Calculated properties

Formula  Space group  Case  Functional  Remark  Result  experiment
Hg2Ir2O7  Fd-3m, #227  neutral O-site vacancy  r²SCAN  -  change in net spin moment caused by a single vacancy -6.52 μ_B  -
ZnTiN2 (zinc titanium nitride)  P21, #4  (10-1) slab  r2SCAN+rVV10  -  ionization energy 4.86 eV  -
HfTi2O3  P-62m, #189  -  r²SCAN  -  magnetic moment per atom 0.00 Bohr magnetons per atom  -
RuTaO5  P21/c, #14  -  r²SCAN  -  ΔEf -2.03 eV atom⁻¹  -
LiCuMgSnS4  I-4, #82  -  HSE  -  magnetic moment per atom 0.00 Bohr magnetons per atom  -
MgAu3  I4/mmm, #139  -  r²SCAN  -  B0 127 GPa  -
Ba2NiTiO6  P-3m1, #164  -  r2SCAN+U  -  fractional area of the dominant set of symmetry-equivalent faces on the Wulff polyhedron 66 %; flatness of the crystal's equilibrium form 1; Wulff shape sphericity Ψ 0.86  -
monoclinic copper germanium sulfide  -  -  r2SCAN+rVV10  -  B0 86 GPa  -
Ba4Sc3TcO12  R-3m  -  r²SCAN  -  B0 128 GPa  -
BaTiP2  P4/nmm, #129  -  r²SCAN  -  magnetic moment per atom 0.00 Bohr magnetons per atom  -
VRuPd  P4/nmm, #129  -  r²SCAN  -  magnetic moment per atom 0.00 Bohr magnetons per atom  -
Bi2O3 (bismuth oxide)  I-43d, #220  -  r²SCAN  -  average volume per atom 21.9 A^3/atom  Bi2O3 (P-421c): volume 16.91 Å³/atom (diffraction)
UTaC2  P63/mmc, #194  -  r²SCAN  -  largest atomic magnetic moment 1.14 μ_B; saturation magnetic polarisation Js 0.00 T; absolute DOS spin polarization at EF 0.00 %; E(lowest non-FM order) − E(FM) -24 meV per magnetic atom  -
CoIrAl2  Fm-3m  -  r²SCAN  -  average volume per atom 12.6 A^3/atom  -
Zr3TaN4  Pm-3m  (310) surface  GGA-PBEsol  -  surface energy 2.04 J/m2  -
Pt2Au2Cd  R-3m, #166  -  r²SCAN  -  B0 176 GPa  -
OsIrSiP7  Pc  (010) surface  r²SCAN  -  ionization energy 5.52 eV  -
CaHf4O9  I-4  -  r²SCAN  -  ρ 9.04 g cm⁻³; decomposition energy (negative if stable) 62 meV atom⁻¹; cohesive energy per atom 7.51 eV atom⁻¹  -
Hf3AlC2 MAX phase  -  neutral Al-site vacancy  r²SCAN  -  change in net spin moment caused by a single vacancy 0.00 μ_B  -
Sr8ZrTi6TeO24  P-1, #2  -  r2SCANh  -  calculated Eg^SOC 1.38 eV; ρ 5.28 g cm⁻³; decomposition energy (negative if stable) 66 meV atom⁻¹  -
Al2SnSe2S2  C2/c, #15  -  GGA-PBEsol  -  shear modulus 22 GPa; E-modulus 51 GPa  -
Cu12Cd6Sn5MoTe17Se6Br  P1, #1  -  HSE  -  calculated VBM–CBM gap 0.57 eV  -
Hf3TaC4  Pm-3m  (100) surface  r²SCAN  on the HfC side of (100), N next to Hf, H to C  energy of dissociatively adsorbed NH3 with adjacent fragments, using the r²SCAN functional -0.45 eV  -
(201) Ac2MgSiN4 surface  Pnma, #62  -  r2SCAN+rVV10  -  depth of the conduction band minimum below the vacuum level in semilocal DFT 1.82 eV; IE (semilocal DFT) 2.97 eV  -